Formula; Symmetry; System; Theory; Remark; Result; expt.
TiTa2Fe3; P4/mmm; -; PBEsol+SOC; -; total magnetic moment per atom 0.3 μB per atom; -
Li2O; Pnma; at 12 GPa; LAK; -; conduction-band effective mass 1.04 m₀; -
Mg3BN3; P4/mmm; +1% biaxial strain in the (001) plane; HSE; -; "unit cell dimension a 3.107 Å; c 7.831 Å; crystallographic density Dx 2.762 g/cm³; average nearest-neighbour interatomic distance 1.748 Å; min. N–1NN distance 1.339 Å; maximum distance from N to its first-shell neighbors 2.197 Å"; Mg3BN3 (tetragonal, high-pressure phase): density 2.75 g/cm³
PtLa4O8; Cmmm; -; GGA-PBEsol; doubtful; reciprocal of the direction-averaged inverse hole effective mass 6.864 m₀; -
CoFe2Rh6Ti3; C2/m; -; GGA-PBEsol; -; mean atomic volume 13 Å^3/atom; -
Ag2YbLiP2; P-3m1; -; PET-OMat-S (machine-learned potential); -; heat of formation -0.6 eV/atom; -
In3B2P5; R-3m; -; r²SCAN; -; heat of formation 0.3 eV/atom; -
GdLa6Se8; Fm-3m; -; PBEsol+U; doubtful; density of electronic states g(E) within roughly 0.4 eV on either side of the Fermi level 0.493 states/eV per atom; -
CuCNS; P63mc; -; RPA@r2SCAN; -; heat of formation 0.1 eV/atom; -
defect pyrochlore lead metastannate; -; at 6 GPa; r2SCAN+SOC; -; mean atomic volume 14 Å^3/atom; PbSnO3 (Fd-3m) at ambient pressure: volume 15.39 Å³/atom (diffraction)
AuLi2Sb; F-43m; +1.5% uniaxial strain along [110]; GGA-PBEsol; -; theoretical energy gap 0.0 eV; -
Ga2TeSe; P63mc; +1.6% biaxial strain in the (0001) plane; GW (G0W0 from PBEsol); -; theoretical minimum direct band gap 0.550 eV; GaTe0.5Se0.5 (alloy, monoclinic, C2/m): band gap 1.8 eV (nanostructure, photoluminescence)
Sc2GeSe4; Fd-3m; -; GAM; -; mean atomic volume 27 Å^3/atom; -
NbRuAl; Amm2; -; GGA-PBEsol; -; mean atomic volume 15 Å^3/atom; -
C34H16; P21/c; -1.5% biaxial strain in the (001) plane; rVV10; -; mean atomic volume 9 Å^3/atom; unstrained C34H16 (P21/c): volume 9.23 Å³/atom (100 K, diffraction)
Sn2MgPbS4; Cmmm; on the lattice of PbMgSn2Se4; r²SCAN; -; theoretical energy gap 0.0 eV; -
Y2Se3 (diyttrium triselenide); P-3m1; -; HISS; -; "theoretical minimum direct band gap 2.658 eV; reciprocal of the direction-averaged inverse hole effective mass 0.300 m₀; median energy of optical excitations 5.583 eV"; -
LuF3; Pm-3m; +2.4% uniaxial strain along [001]; GGA-PBEsol; -; "crystallographic density Dx 4.855 g/cm³; average nearest-neighbour interatomic distance 2.144 Å; min. F–1NN distance 2.131 Å; maximum distance from F to its first-shell neighbors 2.184 Å; strain averaged over the two transverse directions -0.108 %"; unstrained LuF3 (orthorhombic, Pnma): density 8.29 g/cm³
Hf2Ni3CuGa2; P3m1; -; r²SCAN; -; "unit cell dimension a 4.070 Å; c 7.957 Å; crystallographic density Dx 10.71 g/cm³; average nearest-neighbour interatomic distance 2.489 Å; min. Ni–1NN distance 2.406 Å; maximum distance from Ni to its first-shell neighbors 2.730 Å"; -
BaMn2PBi; I4mm; -; GGA-PBEsol; not the ground state; total magnetic moment per atom 0.8 μB per atom; -
Al6Ba4O12Te; I-43m; -; MACE-MPA-0 (machine-learned potential); -; mean atomic volume 20 Å^3/atom; -
ZrSe2 (zirconium(IV) selenide); -; 2D form, on the lattice of ZrS2; DFT-LDA; doubtful; E_vac − EF 5.5 eV; -
CdZn3Si4As6Sb2; P1; -; r²SCAN; -; heat of formation -0.2 eV/atom; -
B1 cadmium monoxide; -; -1.5% uniaxial strain along [001]; SCAN; -; mean atomic volume 13 Å^3/atom; unstrained CdO (Fm-3m): volume 12.94 Å³/atom (diffraction)